Formula; Space group; System; Theory; Remark; Result; lab value
aluminum telluride; P61; -; DFT-PBE; -; volume 32.9 Å³ per atom; -
TiWAlC; P-6m2; P-6m2 ordering, 0% unlike pairs; PET-MAD-S 1.6 (machine-learned potential); -; volume 13.6 Å³ per atom; -
Hf2CrN3; P-3m1; -; rSCAN; -; "density of states within about 0.2 eV of the Fermi level 0.286 states/eV per atom; spin polarisation near the Fermi level -12.64 %; largest spin moment on one atom 2.281 μB"; -
CdHg2Zn2S5; Imm2; -; DFT (LDA); -; hole mass (harmonic mean over directions) 0.175 m_e; -
BaCdAsF; P4/nmm; +1% [001] uniaxial strain; DFT-PBEsol; without LO-TO splitting; top optical phonon 250 cm⁻¹; -
beta-Pd3Mg; Pm-3m; -; MACE-MPA-0 (machine-learned potential); -; volume 15.9 Å³ per atom; -
In2ScAlN4; P3m1; -; HSEsol; -; theoretical band gap 1.82 eV; -
CoAl3; P4/mmm; +2.4% [100] uniaxial strain; EAM (force field); -; "energy relative to the unstrained cell 2.682 meV/atom; uniaxial stress, positive in tension 2.292 GPa"; -
TiNbVN3; P3m1; under biaxial strain of -1.6% in the (11-20) plane; CHGNet 0.3.0 (machine-learned potential); -; volume 9.7 Å³ per atom; -
beta-TaNO; P21/c; +3% uniaxial strain along [100]; DFT-PBE; -; volume 11.1 Å³ per atom; unstrained TaNO (P21/c): volume 10.76 Å³/atom (diffraction)
Ta3AlC2 MAX phase; -; -; DFT-PBEsol; -; "lattice constant a 3.073 Å; lattice constant c 19.13 Å; density 12.61 g/cm³; mean distance to the nearest neighbour 2.290 Å"; a = 3.09, c = 19.15 Å (MAX phase), density 12.2 g/cm³ (theoretical density from lattice parameters)
CsLiClBr; R3m; -; PET-OMat-S+D3(BJ) (machine-learned potential); -; volume 29.0 Å³ per atom; -